DFT results

In experiments on unstrained SeO2 (P42/mbc), the volume is 14.58 Å³/atom (139 K, diffraction). When beta-SeO2 (Pmc21) (-0.8% biaxial strain in the (001) plane) is calculated with r²SCAN+D3(BJ), the volume is 14.1 Å³ per atom.
When cubic PdAg7 (Fm-3m) is calculated with DFT-PBEsol, the bulk modulus is 129 GPa.
When monoclinic SbScSe2Te (Cm) is calculated with rVV10, the bulk modulus is 34 GPa.
We ran PET-MAD-S 1.6 (machine-learned potential) on orthorhombic LaZnGa (Imm2) and found that its formation energy is -0.64 eV per atom.
When tetragonal Rh3Al2In (P4/mmm) is calculated with DFT-PBEsol, the bulk modulus is 195 GPa.
When monoclinic In5P2N2Sb (Cm) is calculated with PET-OMat-S (machine-learned potential), the transverse speed of sound in a polycrystal is 2.302 km/s and the elastic Debye temperature is 268.7 K.
We ran PET-OMat-S (machine-learned potential) on rhombohedral RbAu3Ge (R3m) and found that its volume is 25.6 Å³ per atom.
We ran DFT-PBEsol on cubic BaMg3Se4 (Pm-3m) (remark: doubtful: the cell and its end members may not have kept one structure) and found that its energy of mixing from MgSe and BaSe in the Fm-3m structure is 276.8 meV/atom.
We ran hybrid DFT (HSE06) on tetragonal Ru2Ni2GeSi (P4mm) and found that its volume is 12.6 Å³ per atom.
We ran DFT-PBEsol on orthorhombic NbTaAl (Imma) (remark: without LO-TO splitting) and found that its highest zone-center phonon frequency is 505 cm⁻¹.
We ran rVV10 on GeIn2Te4 (R3m) and found that its volume is 31.6 Å³ per atom.
When orthorhombic Al4GeSiO10 (Amm2) is calculated with rigid-ion Morse (force field) (remark: doubtful: it relaxed to a cell whose proportions differ from the given one's by over 8%), the volume is 9.6 Å³ per atom.
We ran RPA@r²SCAN on rhombohedral LaAuPd2 (R3m) and found that its formation energy is -0.61 eV per atom.
When tetragonal MgNi2Ga (P4/mmm) is calculated with TM, the volume is 12.4 Å³ per atom.
We ran DFT-PBEsol on tetragonal Mn2As (P4/nmm) (remark: without LO-TO splitting) and found that its highest zone-center phonon frequency is 332 cm⁻¹.
We ran hybrid DFT (HSE06) on CsPSSe2 (Immm) and found that its theoretical band gap is 2.40 eV.
We ran PBEsol+DMFT on orthorhombic MoFe4 (Fmmm) and found that its largest lasting moment of a d shell in the paramagnet is 1.973 μB and its largest instantaneous moment of a d shell is 2.458 μB.
When monoclinic K2CN2 (C2/m) is calculated with hybrid DFT (HSE06), the formation energy is -0.50 eV per atom.
When MgHg2Zn2Se5 (Imm2) is calculated with DFT (LDA), the volume is 25.0 Å³ per atom.
We ran r²SCAN+D3(BJ) on trigonal TiSnS2Te2 (P3m1) and found that its lattice constant a is 3.704 Å, its lattice constant c is 12.77 Å, its density is 5.318 g/cm³ and its mean distance to the nearest neighbour is 2.668 Å.
When Ba2LuPO6 (Fm-3m) (-0.8% biaxial strain in the (001) plane) is calculated with HISS+SOC, the theoretical band gap is 7.10 eV.
When Al4NP3 (Amm2) is calculated with hybrid DFT (HSE06), the theoretical band gap is 0.35 eV.
We ran hybrid DFT (HSE06) on tetragonal TaTi2Al4 (I4/mmm) and found that its formation energy is -0.33 eV per atom.
When orthorhombic CdLa2 (Cmcm) is calculated with PET-MAD-S 1.6 (machine-learned potential) (remark: doubtful: it relaxed to a cell whose proportions differ from the given one's by over 8%), the volume is 31.5 Å³ per atom.